Simulation summary

| Formula | Symmetry | System | Method | Remark | Result | experimental value |
|---|---|---|---|---|---|---|
| BaSrMgAs2 | Cmc21 | at 1 GPa | DFT (PBEsol) | - | cell volume per atom 28.9 Å³ per atom | - |
| RbLaSe2 | P-3m1 | - | GW (G0W0 from HSE06) | - | calculated VBM–CBM gap 3.74 eV | - |
| SC16 GaAs | Pa-3 | (111) biaxial strain, ε = +2.25% | BEEF-vdW | - | cell volume per atom 23.2 Å³ per atom | unstrained GaAs (F-43m): volume = 22.59 Å³/atom (diffraction) |
| Lu2OSeF2 | R-3m | +2% (11-20) biaxial strain, out-of-plane dimension fixed | HSE06 hybrid DFT | - | calculated lowest direct bandgap 3.556 eV | - |
| Y2Mn2Ga | Cmmm | - | HSE06 hybrid DFT | - | cell volume per atom 19.4 Å³ per atom | - |
| HfMoN | P4/nmm | - | DFT (PBEsol) | - | bulk modulus K 273 GPa | - |
| HfPd2Mg | P6_3/mmc | - | PET-MAD-S 1.6 (machine-learned potential) | - | arithmetic mean of the Voigt and Reuss shear moduli 39.54 GPa; Hill-averaged Young's modulus 106.7 GPa; elastic stiffness c11 176.2 GPa; elastic stiffness c12 82.16 GPa; elastic stiffness c13 86.62 GPa; elastic stiffness c33 199.9 GPa | - |
| ordered AlSb0.6As0.4 | Cm | - | DFT (PBEsol) | without LO-TO splitting | ω_max(Γ) 342 cm^-1 | - |
| IrAl5 | Pmmm | - | AM05 | - | mean density of states in a window of roughly ±0.2 eV centred on EF 0.372 states/eV per atom | - |
| ZnAl2SiN4 | I-42m | - | r²SCAN-L | - | cell volume per atom 10.3 Å³ per atom | - |
| MgLu2GeO6 | R3 | - | SevenNet-0+D3(BJ) (machine-learned potential) | without LO-TO splitting | ω_max(Γ) 657 cm^-1 | - |
| Ca4Rh2NiPdZn2 | Cm | - | SOGGA11 | - | formation energy -0.44 eV atom⁻¹ | - |
| Cs3NaMoWO8 | P3m1 | +1% biaxial strain in the (0001) plane, other dimensions held | r2SCAN meta-GGA | - | lowest Γ-point phonon frequency excluding acoustic modes (imaginary reported as negative) 29.32 cm^-1; average high-frequency dielectric constant 2.688; polarization-averaged long-wavelength refractive index 1.639; optical birefringence (extraordinary minus ordinary) 0.033 | - |
| W3MoN4 | P3m1 | - | r2SCAN meta-GGA | - | mean density of states in a window of roughly ±0.2 eV centred on EF 0.619 states/eV per atom | - |
| Ga2Al4N3As3 | Pmm2 | - | EV93 | - | mean density of states in a window of roughly ±0.4 eV centred on EF 0.066 states/eV per atom | - |
| Sc6PdAuIn4 | I4/mmm | - | HSE06 hybrid DFT | - | cell volume per atom 21.3 Å³ per atom | - |